Calculated properties

Formula & Space group & System & Functional & Remark & Atomic volume [Å3/atom] & expt. \\
\hline
ScPtZn & Cmcm & - & r2SCAN+D3(BJ)+SOC & - & 16.8 & - \\
LaSc2InN & P4/mmm & - & r2SCAN+SOC & - & 21.2 & - \\
ZrIn3 & I4/mmm & +2.4% isotropic strain within the (001) plane & DFT-HSE06 & - & 23.1 & - \\
BaIrGe3 & Fmm2 & - & PET-OMAD-S (machine-learned potential) & - & 20.8 & - \\
FeB2 & R-3m & - & HSE12s+SOC & - & 7.2 & FeB2 (P6/mmm): volume 8.12 Å³/atom (diffraction) \\
TaNb2Ru3Ni3Cu3 & P-1 & - & DFT-HSE06 & - & 13.1 & - \\
Cs2La2SSe3 & P3m1 & -0.75% isotropic strain within the (0001) plane & PET-MAD-S 1.6 (machine-learned potential) & - & 34.7 & - \\
LiNbO3-type ZnGeO3 & - & - & DFT-r2SCAN & - & 9.5 & - \\
GaBAsSb & Pmm2 & at 1.5 GPa & DFT-r2SCAN & - & 20.1 & - \\
InAl2P2As & I-4m2 & -3.6% uniaxial strain parallel to [110] & GFN1-xTB (tight binding) & - & 22.7 & - \\
tetragonal PbTiO3 & - & -3.6% uniaxial strain parallel to [100] & DFT-PBEsol & - & 13.1 & unstrained PbTiO3 (P4mm): volume 12.62 Å³/atom (298 K, diffraction) \\
Pd2Si & I4/mmm & - & DFT-r2SCAN & - & 14.0 & Pd2Si (P-62m): volume 13.94 Å³/atom (diffraction) \\
BaYZn3Ag & Cc & - & DFT-r2SCAN & - & 24.3 & - \\
Hf2NbTe2 & I4/mmm & - & rVV10 & - & 24.9 & - \\
Sc6As2PSe3 & C2/m & +1.2% uniaxial strain parallel to [100] & DFT-PBEsol & - & 19.5 & - \\
Pt5Cu & P-62m & - & DFT-HSE06 & - & 14.8 & - \\
TiFe4Pd & F-43m & - & MACE-MPA-0 (machine-learned potential) & - & 13.1 & - \\
VRuIrGa & F-43m & at 1.5 GPa & MACE-MPA-0 (machine-learned potential) & - & 13.6 & - \\
MgPSe2Br & C2/m & - & PET-OMat-S (machine-learned potential) & - & 26.4 & - \\
CuCd2GaS4 & I-4 & - & DFT (LDA) & - & 20.9 & - \\
NaDyS2 & R-3m & +1% isotropic strain within the (11-20) plane & DFT-PBEsol & - & 22.3 & - \\
InCu3O2 & R-3m & at 15 GPa & MACE-MPA-0 (machine-learned potential) & doubtful: it relaxed to a cell whose proportions differ from the given one's by over 8% & 13.3 & - \\
NbMoW10 & P-1 & - & DFT-HSE06 & - & 15.9 & - \\
Mg4ZnCdAs4 & Cm & - & DFT-PBEsol & - & 20.4 & - \\
CaPbF6 & Fm-3m & at 6 GPa & DFT-PBEsol & - & 18.3 & - \\
Hf4W & I4/m & - & DFT-HSE06 & - & 21.4 & - \\
In5Ga2As3Bi4 & R3m & - & AM05 & - & 32.7 & - \\
CsAuCdSe2 & Cmme & +0.75% isotropic strain within the (001) plane & PET-OMAD-S (machine-learned potential) & - & 30.0 & - \\
Ti2ZnCl4 & C2/m & at 2 GPa & r2SCAN+rVV10 & - & 21.4 & - \\
cubic InN & - & - & PET-MAD-S 1.6+D3(BJ) (machine-learned potential) & - & 15.4 & InN (P63mc): volume 15.39 Å³/atom (diffraction) \\
NaScOsH6 & F-43m & - & DFT-PBEsol & - & 8.4 & - \\
CdIn4P4S & R3m & - & PET-OMAD-S (machine-learned potential) & - & 25.3 & - \\